First-principles data

Crystal  Space group  System  Functional  Remark  Result  measured
Be2NiCdAl2  Pm  pressure: 12 GPa  r²SCAN  -  DOS within ~0.4 eV of EF 0.334 states/eV per atom  -
Fe13Co3  P4/mmm  -  AM05  -  DOS within ~0.4 eV of EF 0.793 states/eV per atom; spin polarisation near the Fermi level 9.20 %; maximum spin magnetic moment on a single atom 2.431 Bohr magnetons  -
Mg10TlIn  C2  -  GGA-PBEsol  -  DOS within ~0.4 eV of EF 0.387 states/eV per atom  -
Mo3ReS6Se2  P-6m2  -  PBE+D3(BJ)  -  DOS within ~0.4 eV of EF 0.244 states/eV per atom; spin polarisation near the Fermi level 17.52 %; maximum spin magnetic moment on a single atom 0.298 Bohr magnetons  -
HfWO4  Pc  pressure: 4 GPa  r²SCAN  -  DOS within ~0.4 eV of EF 0.309 states/eV per atom  -
TaNb3Se8  P2/m  -  r²SCAN  -  DOS within ~0.4 eV of EF 0.608 states/eV per atom  -
Hf2CN  P4/mmm  -  LDA  -  DOS within ~0.4 eV of EF 0.225 states/eV per atom  -
NaCl-type aluminium arsenide  -  -  LDA  -  DOS within ~0.4 eV of EF 0.381 states/eV per atom  -
cattierite (cobalt disulphide)  -  pressure: 4.5 GPa  r²SCAN  -  DOS within ~0.4 eV of EF 0.723 states/eV per atom  -
NbWS3Se  C2/m  +0.75% biaxial strain in the (100) plane  GFN1-xTB (tight binding)  doubtful: the cells may differ in a second way, such as a distortion that only some of them made, so their differences needn't come from the stated change  DOS within ~0.4 eV of EF 0.554 states/eV per atom; energy relative to the unstrained structure 0.577 meV/atom  -
TaSiC2  P3m1  +1% biaxial strain in the (0001) plane  r²SCAN  -  DOS within ~0.4 eV of EF 0.269 states/eV per atom  -
platinum digermanide  Cmce  cell parameters taken from NiGe2  r²SCAN  -  DOS within ~0.4 eV of EF 0.261 states/eV per atom  -
Sn3Si5  Cm  -3.6% uniaxial strain along [100], other dimensions held  GGA-PBE  doubtful  DOS within ~0.4 eV of EF 0.110 states/eV per atom  -
HfW2N3  P2/m  cell parameters taken from HfNb2N3  r²SCAN  -  DOS within ~0.4 eV of EF 0.444 states/eV per atom  -
Si3C2Ge  P3m1  pressure: 6 GPa  GGA-PBEsol  -  DOS within ~0.4 eV of EF 0.180 states/eV per atom  -
Co9PtNi2  P4/mmm  -  r2SCAN+rVV10  -  DOS within ~0.4 eV of EF 0.857 states/eV per atom; spin polarisation near the Fermi level -67.62 %; maximum spin magnetic moment on a single atom 1.976 Bohr magnetons  -
Ta4Nb4As3P5  Pm  [100] axis strained uniaxially by -0.8%  GGA-PBE  -  DOS within ~0.4 eV of EF 0.234 states/eV per atom; energy relative to the unstrained structure 0.844 meV/atom; uniaxial stress (tension positive) -1.866 GPa  -
pyrochlore Gd2Mo2O7  -  -  GGA-PBEsol  -  DOS within ~0.4 eV of EF 0.484 states/eV per atom; spin polarisation near the Fermi level 17.00 %; maximum spin magnetic moment on a single atom 6.796 Bohr magnetons  ordered moment = 5.7 μB (for Gd, 1.7 K, neutron powder diffraction)
Hf3Ti3Al6C10  P-3m1  -  GGA-PBE  -  DOS within ~0.4 eV of EF 0.116 states/eV per atom  -
Ge4Si5C3  P3m1  pressure: 4 GPa  PBE+D3(BJ)  doubtful  DOS within ~0.4 eV of EF 0.159 states/eV per atom  -
VFe6Co5  Cmmm  applied [100]–[010] shear of +6.75%  GGA-PBE  doubtful  DOS within ~0.4 eV of EF 0.797 states/eV per atom; spin polarisation near the Fermi level -43.91 %; maximum spin magnetic moment on a single atom 2.789 Bohr magnetons; energy relative to the unstrained structure 20.19 meV/atom; shear stress 8.274 GPa  -
Pt3B  Pnma  cell parameters taken from Ni3B  r²SCAN  -  DOS within ~0.4 eV of EF 0.362 states/eV per atom  -
Fe3Co4PtPd4  Pmm2  on the lattice of Fe3Co4PtNi4  GGA-PBEsol  -  DOS within ~0.4 eV of EF 0.830 states/eV per atom; spin polarisation near the Fermi level -25.04 %; maximum spin magnetic moment on a single atom 2.788 Bohr magnetons  -
TiNb3Ru8  P-4m2  -  PW91  -  DOS within ~0.4 eV of EF 1.216 states/eV per atom  -
disodium peroxide  P63/mmc  -  r2SCAN+rVV10  doubtful  DOS within ~0.4 eV of EF 1.734 states/eV per atom  -
Hf3TiNb2N6  P-3m1  -  GGA-PBEsol  -  DOS within ~0.4 eV of EF 0.367 states/eV per atom  -
NiCo9Al2  P-3m1  pressure: 2.5 GPa  GGA-PBEsol  -  DOS within ~0.4 eV of EF 1.240 states/eV per atom; spin polarisation near the Fermi level -66.49 %; maximum spin magnetic moment on a single atom 1.767 Bohr magnetons  -
RuCoNi2Si8  P2/m  -  revPBE  -  DOS within ~0.4 eV of EF 0.253 states/eV per atom  -
Nb2WMoS8  Pmm2  +1% biaxial strain in the (010) plane  r2SCAN+rVV10  -  DOS within ~0.4 eV of EF 0.356 states/eV per atom; energy relative to the unstrained structure 3.075 meV/atom; average in-plane stress (tensile positive) 2.706 GPa  -
HfCo6Ge6  P6/mmm  -  PW91  -  DOS within ~0.4 eV of EF 0.683 states/eV per atom  -
Li2PdO2  C2/m  -  GGA-PBE  -  DOS within ~0.4 eV of EF 0.522 states/eV per atom; energy relative to the Immm ordering 222.8 meV/atom  -
Hf3Ti4N7  R-3m  at 4 GPa  GGA-PBE  -  DOS within ~0.4 eV of EF 0.376 states/eV per atom  -